{"compound": "hcp Y", "space_group": "P63/mmc", "method": "PET-OMat, Reuss's bound at 300 K, on a structure that the potential relaxed and DFT didn't", "K0 [GPa]": 34, "lab value": "bulk modulus 41.2 GPa (CRC Handbook value)"}
{"compound": "perovskite barium stannate", "method": "SCAN", "K0 [GPa]": 156, "lab value": "bulk modulus 176 GPa (cubic perovskite, powder, 300 K, high-pressure synchrotron x-ray diffraction)"}